According to r2SCAN, Ir₄VLa₂Si₃ [P4̄m2, No. 115] has a density of states within about 0.4 eV of the Fermi energy of 0.571 states/eV per atom, a degree of spin polarisation around EF of -6.93 % and a maximum atom-resolved spin moment of 0.931 μ_B.
According to HSE06, Sb_Te (site 3 of 4) in Cd₅MgSe₂Te₄ [P3m1, No. 156] (1 in 12) (remark: doubtful: the run may have ended in a false, metastable or unconverged electronic or spin state) has a calculated widest gap in the density of states around EF of 1.034 eV, a total magnetic moment per cell of 0.000 μ_B and a maximum atom-resolved spin moment of 0.000 μ_B.
According to LDA, Ga₄YLa₃ [P4/mmm, No. 123] has a density of states within about 0.4 eV of the Fermi energy of 0.637 states/eV per atom.
At the HSE06 level, Bi₂HgRb₂Cs₂ [R3̄m, No. 166] shows a volume of 56.1 Å³ per atom.
At the PBEsol level, ordered Cd₀.₇₅Hg₀.₂₅S [Amm2, No. 38] shows a directionally averaged hole effective mass (harmonic mean) of 0.177 m₀, a G_Hill of 17.00 GPa, an E_VRH of 46.69 GPa, a polycrystalline Poisson's ratio ν (Hill average) of 0.373, a longitudinal wave speed cL in a polycrystal of 3.897 km s⁻¹ and a transverse sound velocity vt of the polycrystalline aggregate of 1.753 km s⁻¹.
At the r2SCAN level, a neutral C-on-N antisite in MnHgC4N4S4 [P1] (28-atom cell) shows a mean radial shift ⟨Δr⟩ of the defect's first neighbours (negative if inward) of -0.206 angstrom and a maximum atomic displacement in the host lattice of 0.467 angstrom.
At the r2SCAN level, P_N (site 1 of 3) in a sheet of CuB₂C₈N₈ (copper(II) tetracyanidoborate) (1 in 8) (remark: doubtful) shows an ionization potential (IP) of 7.03 eV.
According to PBEsol, h-RuScSi has a reflectivity R(λ = 589 nm) of 46.63 %, a n at 589 nm of 3.768, a k (589 nm) of 2.346, a n at 193 nm of 1.647 and a k (193 nm) of 2.053.
At the r2SCAN level, CdYCsBr₆ [P312, No. 149] shows an E_form of -1.91 eV per atom.
At the r2SCAN level, TaNb2Si5Ge [P1] shows a calculated energy band gap of 0.00 eV.
According to optB88-vdW, a (101)-oriented YMg₄Ca₅ surface [P4/mmm, No. 123] (15.2 Å film) has a vacuum work function of 2.13 eV.
According to r2SCAN, Ga_Sn (site 1 of 2) in Sn₂Ge₉Si [P3m1, No. 156] (1 in 8) has a lattice parameter along the a axis of 4.086 angstrom, a c-axis lattice parameter of 20.10 angstrom, a mean distance between the dopant and its 4 nearest neighbours of 2.438 angstrom and a volume change per atom of -1.509 %.
According to optB88-vdW, the (010) face of LiAlSe₂ (lithium aluminum diselenide) [Pna2₁, No. 33] (4.1 Å film) has an ionization potential (IP) of 6.01 eV.
According to OFR2, As_Pt[0] in PtSbAs [P2₁3, No. 198] (48-atom cell) has a calculated E_LUMO − E_HOMO of 0.000 eV.
At the PBEsol level, the (111) surface of Mn3Pt [Pm-3m] (6.2 Å film) (remark: doubtful) shows a calculated energy band gap of 0.00 eV. As measured, bulk Mn3Pt (cubic L1_2, Pm-3m) has a band gap of 0 eV (metallic, no gap).
At the LDA level, a (010)-oriented Ir₂CaB₂ surface [Fddd, No. 70] (9.2 Å film) shows a density of states within about 0.2 eV of the Fermi energy of 0.413 states/eV per atom.
At the HSE06 level, Sr_Ba in InPt₂Ba [P6₃/mmc, No. 194] (1 in 8) shows a substitutional energy of 0.08 eV.
At the HSE06+D3 level, a freestanding sheet of SrH₂S₂ [P3̄m1, No. 164] (2 layers) shows a conduction band minimum below the vacuum level of 1.11 eV.
At the MS-PBEl level, Ru_Mg in spinel V₂MgO₄ [Fd3̄m, No. 227] (1 in 4) (remark: not the ground state) shows a density of states within about 0.4 eV of the Fermi energy of 0.450 states/eV per atom, a degree of spin polarisation around EF of 99.51 %, a total magnetic moment per cell of 18 μ_B and a maximum atom-resolved spin moment of 1.892 μ_B.
At the HSE12 level, a (101̄0)-oriented CmCl₃ surface [P6₃/m, No. 176] (6.4 Å film) shows a net spin moment of 1.75 Bohr magnetons per atom.
At the LDA level, Ga_P[0] in GaIn₂PSb₂ [P3m1, No. 156] (24-atom cell, from the pure elements) (remark: doubtful: it includes the strain energy of another functional's geometry) shows an E_form of 1.21 eV.
According to BEEF-vdW, Si_C (site 1 of 2) in NbHf₄C₂N₃ [Cm, No. 8] (1 in 6) (remark: doubtful: it includes the strain energy of another functional's geometry) has a substitutional energy of 3.99 eV.
At the r2SCAN level, Pd₄LaSr₃As₄ [C2/m, No. 12] shows a G_Hill of 34.96 GPa, an E_VRH of 91.20 GPa, a polycrystalline Poisson's ratio ν (Hill average) of 0.304, a longitudinal wave speed cL in a polycrystal of 4.311 km s⁻¹, a transverse sound velocity vt of the polycrystalline aggregate of 2.287 km s⁻¹ and a θD^el of 266.3 K.
According to HSE06, a (001)-oriented VNaF₄ surface [P2₁/c, No. 14] (11.0 Å film) has a mean distance to the closest neighbouring atom of 1.953 angstrom, a vertical distance between the film's topmost and bottommost nuclei of 10.13 angstrom and a separation of the closest pair of atoms of 1.837 angstrom.